Calculated properties

| Formula | Symmetry | System | Theory | Remark | Result | measured |
|---|---|---|---|---|---|---|
| TiNiSi$_{2}$ | P4/mmm | +1.5% (110) biaxial strain | PBEsol | - | ε$_{zz}$ (z normal to the (110) plane) -1.053 % | - |
| L12 TaCo$_{3}$ | Pm$\bar{3}$m | +1.5% (110) biaxial strain | optB88-vdW | - | N(E) within ~0.2 eV of E$_{F}$ 1.074 states/eV per atom; mean Fermi speed 2.422 10⁵ m/s; strain energy 7.387 meV per atom; average in-plane stress (σ$_{xx}$ + σ$_{yy}$)/2 (tensile > 0) 7.026 GPa | - |
| Pb$_{3}$Si$_{3}$N$_{8}$ | Pm | - | MACE-MPA-0+D3(BJ) (machine-learned potential) | - | mean atomic volume 14 Å³ per atom | - |
| MgBe2P2 | P-3m1 | on the lattice of MgBe2As2 | GW (G0W0@PBE) | - | theoretical energy gap 1.6 eV | - |
| WMoSe$_{4}$ | P$\bar{6}$m2 | +3% (0001) biaxial strain | HSE06 | - | theoretical minimum direct band gap 1.550 eV | unstrained WMoSe4 (alloy, P63/mmc): smallest direct gap 1.56 eV (optical absorption at room temperature) |
| InVC2 | R3m | - | PW91 | doubtful: it includes the strain energy of another functional's geometry | ΔH$_{f}$ 0.6 eV/atom | - |
| WSnSe4 | P-6m2 | +1.2% biaxial strain in the (0001) plane | rev-vdW-DF2 | - | N(E) within ~0.2 eV of E$_{F}$ 0.302 states/eV per atom; average in-plane stress (σ$_{xx}$ + σ$_{yy}$)/2 (tensile > 0) 1.364 GPa | - |
| InPS2Te2 | C2 | -3% biaxial strain in the (001) plane | GW (G0W0@PBE) | - | theoretical energy gap 0.8 eV | - |